DFT results

Task: estimate the DFT (PBE) result for SnGeS4 (space group Cmmm).
Answer: cell volume per atom 22.4 Å³/atom

Q: What does MS2 give for CsLuC2O6 (space group C2/c) (at 5 GPa)?
A: The cell volume per atom is 12.9 Å³/atom.

Task: estimate the DFT (PBEsol) result for Li2SnCSiO7 (space group P21/m, monoclinic).
Answer: cell volume per atom 11.8 Å³/atom

Task: estimate the DFT (PBEsol) result for AlBNSb (space group Pmm2).
Answer: cell volume per atom 14.4 Å³/atom

Task: estimate the DFT (PBE) result for Sr2HfRuO6 (space group P4/mmm, tetragonal) (5 GPa).
Answer: cell volume per atom 12.9 Å³/atom

Q: What does SCAN give for Mg2SeTe (space group R3m, rhombohedral)?
A: The cell volume per atom is 29.6 Å³/atom.

Task: estimate the DFT-LDA result for HfZr2S6 (space group P-3m1, trigonal) ((10-10)-plane biaxial strain: -3.6%).
Answer: cell volume per atom 17.0 Å³/atom

Task: estimate the PET-MAD-S 1.6 (machine-learned potential) result for VNb3N4 (space group R-3m, rhombohedral) (8 GPa).
Answer: cell volume per atom 10.0 Å³/atom

Task: estimate the DFT (PBEsol) result for Tl2SnCl6 (space group Fm-3m, cubic) ((001)-plane biaxial strain: -2.4%).
Answer: cell volume per atom 26.1 Å³/atom
As measured, unstrained Tl2SnCl6 (Fm-3m) has a volume of 27.53 Å³/atom (diffraction).

Q: What does PET-OMat-S (machine-learned potential) give for ThCoPb (space group P-62m, hexagonal)?
A: The cell volume per atom is 22.3 Å³/atom.

Task: estimate the DFT (PBEsol) result for InGa3O6 (space group Cm, monoclinic) (6 GPa) (remark: doubtful).
Answer: cell volume per atom 10.6 Å³/atom

Task: estimate the DFT (PBEsol) result for Pd2Au3Ag (space group C2/m) (+0.5% biaxial strain in the (001) plane).
Answer: cell volume per atom 16.1 Å³/atom

Task: estimate the PET-MAD-S 1.6 (machine-learned potential) result for Ga2AlN3 (space group Immm).
Answer: cell volume per atom 9.0 Å³/atom

Q: What does rev-vdW-DF2 give for ZrReS4 (space group P-6m2, hexagonal)?
A: The cell volume per atom is 20.0 Å³/atom.

Task: estimate the rigid-ion Morse (force field) result for rutile GeO2 (space group P42/mnm, tetragonal) ((110)-plane biaxial strain: +1.5%).
Answer: cell volume per atom 9.6 Å³/atom
Experimentally, unstrained GeO2 (P42/mnm) has a volume of 9.20 Å³/atom (diffraction).

Task: estimate the PBE+U result for Na2EuIn4 (space group Cmcm).
Answer: cell volume per atom 30.0 Å³/atom

Task: estimate the WC result for PdNiGeSi (space group Pm, monoclinic) (9 GPa).
Answer: cell volume per atom 13.3 Å³/atom

Task: estimate the DFT (PBE) result for γ-Sn3N4.
Answer: cell volume per atom 13.6 Å³/atom

Task: estimate the DFT (PBEsol) result for W3AlC2 (space group P63/mmc, hexagonal) ((0001)-plane biaxial strain: +2.25%).
Answer: cell volume per atom 12.6 Å³/atom

Q: What does SevenNet-0 (machine-learned potential) give for NaCdSb (space group Pnma) (-1.2% biaxial strain in the (100) plane)?
A: The cell volume per atom is 27.8 Å³/atom.

Q: What does DFT (PBEsol) give for LaCu2Ge2 (space group I4/mmm)?
A: The cell volume per atom is 17.6 Å³/atom.

Q: What does rigid-ion Morse (force field) give for Ba2SnTiO6 (space group Amm2, orthorhombic) (+1% axial strain in the [001] direction) (remark: doubtful)?
A: The cell volume per atom is 13.5 Å³/atom.

Q: What does PET-OMat-S (machine-learned potential) give for NbWSi4 (space group F222, orthorhombic)?
A: The cell volume per atom is 14.2 Å³/atom.

Task: estimate the DFT (PBE) result for TiCr3O6 (space group R3).
Answer: cell volume per atom 10.0 Å³/atom

Task: estimate the MACE-MPA-0 (machine-learned potential) result for Ga2AlP3 (space group P3m1, trigonal) ((11-20)-plane biaxial strain: +1%).
Answer: cell volume per atom 21.1 Å³/atom

Task: estimate the r2SCAN meta-GGA result for BaFe2P2 (space group I4/mmm, tetragonal).
Answer: cell volume per atom 17.7 Å³/atom
Measurements on it find a volume of 18.35 Å³/atom (diffraction).

Task: estimate the PET-MAD-S 1.6 (machine-learned potential) result for Na3Bi (space group Fm-3m, cubic).
Answer: cell volume per atom 27.4 Å³/atom

Task: estimate the DFT (PBEsol) result for L1₂-ordered AgPt3 (-3% axial strain in the [001] direction).
Answer: cell volume per atom 15.2 Å³/atom
Experimentally, unstrained AgPt3 (Pm-3m) has a volume of 14.83 Å³/atom (diffraction).

Q: What does PET-OMat-S (machine-learned potential) give for TiMoN2 (space group P-3m1, trigonal) ((0001)-plane biaxial strain: +1.5%)?
A: The cell volume per atom is 10.1 Å³/atom.

Q: What does SevenNet-0 (machine-learned potential) give for Sn4GeSTe4 (space group R3m, rhombohedral)?
A: The cell volume per atom is 30.8 Å³/atom.

Q: What does GFN1-xTB (tight binding) give for SnSi7C8 (space group P3m1)?
A: The cell volume per atom is 11.5 Å³/atom.

Task: estimate the DFT (PBE) result for InOF (space group Fddd, orthorhombic) ((010)-plane biaxial strain: +1.5%).
Answer: cell volume per atom 13.2 Å³/atom
When unstrained InOF (Fddd) is measured, the volume is 12.48 Å³/atom (diffraction).